Computed values

TiCrAl (Imma)
functional: DFT (r2SCAN)
highest magnetic moment on any atom: 2.91 μ_B
μ_0M_s: 0.34 T
modulus of the electron spin polarization P(EF): 38 %
ferromagnetic stabilization energy relative to the lowest competing magnetic order: -166 meV per magnetic atom

CrMnRbF6 (F-43m)
functional: r2SCAN+U
highest magnetic moment on any atom: 4.26 μ_B
μ_0M_s: 0.70 T
ferromagnetic stabilization energy relative to the lowest competing magnetic order: 8.3 meV per magnetic atom

Fe4Sr3O8Cl2 (C2/m)
functional: DFT (r2SCAN)
highest magnetic moment on any atom: 3.44 μ_B
μ_0M_s: 0.00 T
ferromagnetic stabilization energy relative to the lowest competing magnetic order: -440 meV per magnetic atom

ScGd3O6 (R-3)
functional: DFT (r2SCAN)
highest magnetic moment on any atom: 6.84 μ_B
μ_0M_s: 0.00 T
ferromagnetic stabilization energy relative to the lowest competing magnetic order: -4 meV per magnetic atom

RuFe2Ca2O8 (C2)
functional: DFT (r2SCAN)
remark: the magnetic order is undecided
highest magnetic moment on any atom: 3.84 μ_B
μ_0M_s: 0.00 T
ferromagnetic stabilization energy relative to the lowest competing magnetic order: -55 meV per magnetic atom

Mn5CoGa2 (Pmm2)
functional: DFT (r2SCAN)
highest magnetic moment on any atom: 3.72 μ_B
μ_0M_s: 0.53 T
modulus of the electron spin polarization P(EF): 3 %
ferromagnetic stabilization energy relative to the lowest competing magnetic order: -76 meV per magnetic atom

IrO2F2 (Fdd2)
functional: DFT (r2SCAN)
remark: the magnetic order is undecided
highest magnetic moment on any atom: 0.27 μ_B
μ_0M_s: 0.00 T
modulus of the electron spin polarization P(EF): 0.0 %
ferromagnetic stabilization energy relative to the lowest competing magnetic order: -2 meV per magnetic atom

Ta2Mn4O9 (Cc)
functional: DFT (r2SCAN)
highest magnetic moment on any atom: 4.09 μ_B
μ_0M_s: 0.00 T
ferromagnetic stabilization energy relative to the lowest competing magnetic order: -53 meV per magnetic atom
lab value: Ta2Mn4O9 (trigonal corundum-derived, P-3c1): ordered moment 4.8 μB (for Mn, 1 K, powder neutron diffraction)

V4La5N10 (I4/mmm)
functional: DFT (PBE)
highest magnetic moment on any atom: 0.54 μ_B
μ_0M_s: 0.00 T
modulus of the electron spin polarization P(EF): 0.0 %
ferromagnetic stabilization energy relative to the lowest competing magnetic order: -4 meV per magnetic atom

Ru2ScSi2 (Pbcm)
functional: DFT (r2SCAN)
highest magnetic moment on any atom: 0.66 μ_B
μ_0M_s: 0.00 T
modulus of the electron spin polarization P(EF): 0.0 %
ferromagnetic stabilization energy relative to the lowest competing magnetic order: -10 meV per magnetic atom

OsO2F (C2)
functional: r2SCAN+rVV10
highest magnetic moment on any atom: 0.71 μ_B
μ_0M_s: 0.00 T
ferromagnetic stabilization energy relative to the lowest competing magnetic order: -80 meV per magnetic atom

Ba2FeRuO6 (Fm-3m)
functional: r2SCAN+U
highest magnetic moment on any atom: 3.94 μ_B
μ_0M_s: 0.00 T
ferromagnetic stabilization energy relative to the lowest competing magnetic order: -60 meV per magnetic atom

MgEu4LiN2 (R-3m)
functional: DFT (r2SCAN)
highest magnetic moment on any atom: 6.63 μ_B
μ_0M_s: 1.71 T
modulus of the electron spin polarization P(EF): 78 %
ferromagnetic stabilization energy relative to the lowest competing magnetic order: 12 meV per magnetic atom

CrMnLiF6 (R3)
functional: DFT (PBE)
highest magnetic moment on any atom: 4.15 μ_B
μ_0M_s: 0.00 T
ferromagnetic stabilization energy relative to the lowest competing magnetic order: -5 meV per magnetic atom
lab value: CrMnLiF6 (phase not stated): saturation moment per atom 0.456 μB (4.2 K)

Co2Cs2O5 (Cmce)
functional: DFT (r2SCAN)
highest magnetic moment on any atom: 2.64 μ_B
μ_0M_s: 0.00 T
ferromagnetic stabilization energy relative to the lowest competing magnetic order: -585 meV per magnetic atom

Tl2CoFeTe4 (I-42m)
functional: DFT (r2SCAN)
highest magnetic moment on any atom: 3.36 μ_B
μ_0M_s: 0.05 T
ferromagnetic stabilization energy relative to the lowest competing magnetic order: -204 meV per magnetic atom